First-principles data

When NbZrTi2O8 [#115] is calculated with MACE-MPA-0 (machine-learned potential), the wavenumber of the lowest-lying optical phonon at the Brillouin zone centre (negative if imaginary) is -119.8 cm-1.
We ran rSCAN on SnGe7 [#8] and found that its theoretical band-gap energy is 0.0 eV. When SnGe7 (alloy, Fd-3m) is measured, the band gap is 0.46 eV (film, 295 K, photoluminescence peak).
When Na2BiSbO6 [#146] ((0001)-plane biaxial strain: -1%) is calculated with PBE, the atomic volume is 14 Å³/atom.
When ZrGeSiN4 [#8] is calculated with PBE (remark: doubtful: the gap is so narrow that the bands may be inverted), the direction-averaged hole mass mh (harmonic mean) is 0.761 m0.
When Ga6N3AsP2 [#157] is calculated with PET-OMat-S (machine-learned potential), the incompressibility is 93 GPa.
We ran PET-OMat-S (machine-learned potential) on CdFe2SiO6 [P-3m1] and found that its atomic volume is 11 Å³/atom.
When SnGe [R3m] (+0.8% biaxial strain in the (0001) plane) is calculated with PBEsol, the atomic volume is 29 Å³/atom.
We ran LAK on NbSi2C3 [#119] (under uniaxial strain of -1% in the [001] direction) and found that its mean density of states in a window of roughly ±0.2 eV centred on EF is 0.440 states/eV per atom.